| formula | symmetry | case | functional | remark | result | lab value |
|---|---|---|---|---|---|---|
| ScInN2 | I41/amd | at 10 GPa | PBEsol | - | lowest ω_opt(Γ) (< 0 if imaginary) 146.8 1/cm; isotropic average of the lattice thermal conductivity tensor at 300 K 18.31 W/m-K; phonon thermal conductivity κph in the plane normal to c at 300 K 19.01 W/m-K; c-axis lattice thermal conductivity at 300 K 16.89 W/m-K; direction-averaged lattice contribution to the thermal conductivity at 300 K with every element isotopically pure 18.32 W/m-K | - |
| cadmium monosulfide (CdS) | P63mc | at 6 GPa | r2SCAN | without LO-TO splitting | highest-frequency Γ mode without LO–TO splitting 332 1/cm | CdS (F-43m): highest zone-centre phonon = 246 cm⁻¹ (film, 4.1 nm, 100 K, in situ resonant Raman) |
| InNi6Ta | P4/mmm | - | HSE06 | - | electronic density of states near the Fermi level (within about 0.2 eV) 0.109 states/eV per atom | - |
| Cu3Ti2 | C2/m | on the lattice of Ti2Pd3 | HSE06 | doubtful: it relaxed to a cell whose proportions differ from the given one's by over 8% | theoretical bandgap 0.0 eV | - |
| LaRu2Sb2 | I4/mmm | - | PBEsol | - | ρ(300 K) 37 μΩ cm | - |
| ordered K0.5Rb0.5MgAgTe2 | C222 | - | PBEsol+D3(BJ) | - | ΔEf -0.7 eV/atom | - |
| ordered Ba0.5Ca0.5ZnSn | P-3m1 | - | HSE06 | - | bulk modulus K 40 GPa | - |
| BiSnHgSb | I212121 | - | LDA | without LO-TO splitting | highest-frequency Γ mode without LO–TO splitting 171 1/cm | - |
| Bi2ZrSrO8 | C2/m | - | r2SCAN+D3(BJ)-ATM | - | average volume per atom 14 Å³/atom | - |
| InZrSb2 | Amm2 | - | r2SCAN | - | ρ(300 K) 20 μΩ cm | - |
| ordered LiMg0.5Zn0.5N | R3m | - | r2SCAN+D4 | - | lowest ω_opt(Γ) (< 0 if imaginary) 205.4 1/cm; one-third of the trace of the high-frequency dielectric tensor 5.272; static refractive index n(0) averaged over directions 2.296 | - |
| ordered AlP0.5As0.25Sb0.25 | P-42m | - | r2SCAN | - | directionally averaged hole effective mass (harmonic mean) 0.282 m0; Hill shear modulus 44.19 GPa; polycrystalline Young's modulus (Hill) 111.1 GPa; elastic stiffness constant C11 117.1 GPa; elastic stiffness constant C12 56.09 GPa | - |
| InPdTiLi | F-43m | - | TASK | - | theoretical lowest direct band-gap energy E_dir 1.219 eV | - |
| AuMgSb | F-43m | - | PET-OMAD-S (machine-learned potential) | - | Hill shear modulus 22.73 GPa; polycrystalline Young's modulus (Hill) 61.56 GPa; elastic stiffness constant C11 91.29 GPa; elastic stiffness constant C12 59.91 GPa; elastic stiffness constant C44 29.14 GPa; ω_max(Γ) of the simulation cell 209.1 1/cm | - |
| tetragonal rutile tin(IV) oxide | - | +1.5% biaxial strain in the (100) plane | HISS | - | lowest ω_opt(Γ) (< 0 if imaginary) 149.6 1/cm | - |
| RuMoNbC | P-6m2 | - | PET-OMAD-S (machine-learned potential) | - | ΔEf -0.2 eV/atom | - |
| ZnPdYGe2 | I-4m2 | - | PBEsol+SOC | - | theoretical bandgap 0.0 eV | - |
| CsGeTlCl6 | P312 | - | PBEsol | - | average volume per atom 34 Å³/atom | - |
| RuSrTeO6 | P312 | -1.6% uniaxial strain along [0001] | PBEsol | - | average volume per atom 14 Å³/atom | - |
| dimolybdenum trioxide (Mo2O3) | R-3c | - | HSE06 | - | average volume per atom 10 Å³/atom | - |
| AgK3Cl4 | Cmmm | on the lattice of K3NaCl4 | evGW0@r2SCAN | - | theoretical bandgap 5.9 eV | - |
| Al5P4Sb | R3m | - | HSE06 | - | theoretical bandgap 0.5 eV | - |
| WNb3Ta2C4 | Pm | - | PBEsol | - | theoretical bandgap 0.0 eV | - |
| Ga6Ca4O13 | I-43m | - | HSE06 | - | ΔEf -2.4 eV/atom | - |
| Rb2CdO2 | I4/mmm | - | PET-OMat-S (machine-learned potential) | without LO-TO splitting | highest-frequency Γ mode without LO–TO splitting 603 1/cm | - |
| ZnHg2BeTe4 | Pmm2 | - | PBEsol | - | average volume per atom 29 Å³/atom | - |
| B2 RuV | - | - | optB88-vdW | - | average volume per atom 14 Å³/atom | volume = 13.50 Å³/atom (diffraction) |
| ordered Ga0.625Al0.375Sb0.875As0.125 | Pm | - | PBEsol | - | ΔEf -0.1 eV/atom | - |
| Al2ZnAgCa | Imm2 | - | HSE12s+SOC | - | electronic density of states near the Fermi level (within about 0.2 eV) 0.380 states/eV per atom | - |
| ordered ScAuSn0.75Ge0.25 | P-43m | - | HSE12 | doubtful: it includes the strain energy of another functional's geometry | formation energy referenced to the F-43m phases of ScAuSn and ScAuGe 11.14 meV atom⁻¹ | - |
| PdRh2Hf | P4/mmm | - | HSE06 | without LO-TO splitting | highest-frequency Γ mode without LO–TO splitting 223 1/cm | - |
| indium monobismuthide (InBi) | P4/nmm | +1.6% biaxial strain in the (001) plane | WC | - | average electron speed at the Fermi level 6.714 10⁵ m/s | - |